Calculations on TiZrC2 (space group P4/mmm, no. 123) with GGA-PBE yield a bulk modulus of 228 GPa.
Calculations on SrLaInO4 (space group I4mm, no. 107) with RPBE yield an electron effective mass of 0.39 m_e.
Calculations on NaFeO2 (space group C2/m, no. 12) (uniaxial strain ε = -1% along [001]) with r²SCAN (remark: doubtful) yield an energy relative to the unstrained cell of 0.559 meV/atom and a uniaxial stress, positive in tension of -2.192 GPa.
With GFN1-xTB (tight binding), we obtain for AlB3N4 (space group P-6m2, no. 187) (P = 2 GPa) a volume of 10.5 Å³/atom.
Calculations on CdMnTe2 (space group Cm, no. 8) with GGA-PBEsol yield a volume of 31.4 Å³/atom.
With HSE06@PBE, we obtain for HfSn2S6 (space group C2/m) (at 4.5 GPa) a computed smallest direct gap of 1.477 eV.
With r²SCAN, we obtain for Pb3SSe2 (space group C2/m, no. 12) (+1.2% (001) biaxial strain) (remark: doubtful) a lattice constant a of 7.571 Å and a strain normal to the (001) plane of -1.220 %.
Experimentally, CaSnO3 (Pnma) has an optical gap of 4.44 eV (at an unstated temperature). Calculations on cubic perovskite CaSnO3 (space group Pm-3m) with GW (G0W0@PBE) yield a computed band gap of 3.96 eV.